Calculated properties

C54 RuAl2 | LAK | calculated direct gap Eg,dir 1.359 eV
LiAgB2Te4 in I-4 | DD-r2SCANH | calculated direct gap Eg,dir 2.251 eV
Mo1 O8 V2 in Cmm2, no. 35, ε_biax = +2% in the (001) plane | r2SCAN | calculated direct gap Eg,dir 1.511 eV
Ge1 K4 P4 Si1 in I222, no. 23, uniaxially strained by -1% along [001] | HSE06 | calculated direct gap Eg,dir 2.301 eV
Al2 Ga1 N3 in I4/mmm, no. 139 | r2SCANh | calculated direct gap Eg,dir 5.082 eV [expt.: Al2 Ga1 N3 (alloy, P63mc): band gap = 4.87 eV (film, optical transmittance and reflectance)]
Cd1 Mg2 O3 in Immm, no. 71 | vdW-DF-cx | calculated direct gap Eg,dir 2.412 eV
BeCd3Se4 in I-42m | evGW0@PBEsol | calculated direct gap Eg,dir 1.896 eV
Cs5 K3 S2 Se2 in Cm, no. 8, uniaxially strained by -2.4% along [100] | optB88-vdW | calculated direct gap Eg,dir 1.853 eV